monoclinic HfSnO4 [No. 11], +0.5% biaxial strain in the (010) plane
functional: DFT-PBEsol
mean electron mass: 0.41 m_e

monoclinic CuGaW2O8 [No. 15], -2% biaxial strain in the (100) plane
functional: DFT-PBEsol
remark: doubtful
mean electron mass: 1.78 m_e

GeSi2N4 [Pm], -2.25% biaxial strain in the (010) plane, other dimensions held
functional: DFT-PBE
mean electron mass: 0.44 m_e

Hf3Si3N8 [P-6]
functional: DFT-PBE
mean electron mass: 0.43 m_e

rhombohedral InBPSb [No. 160]
functional: PBEsol+D3(BJ)
mean electron mass: 0.30 m_e

orthorhombic Mg3HgSTe3 [No. 25], -0.5% uniaxial strain along [100]
functional: DFT-PBE
mean electron mass: 0.16 m_e

SrTiO3 [Pm-3m], on the lattice of SrHfO3
functional: DFT-r2SCAN
remark: doubtful
mean electron mass: 0.68 m_e
experiment: SrTiO3 (Pm-3m): electron mass = 1.5 mₑ (a cyclotron mass, at a low temperature, by quantum oscillations, on electron-doped single crystals)

trigonal Zn6SeS2Te3 [No. 157]
functional: DFT-PBEsol
mean electron mass: 0.11 m_e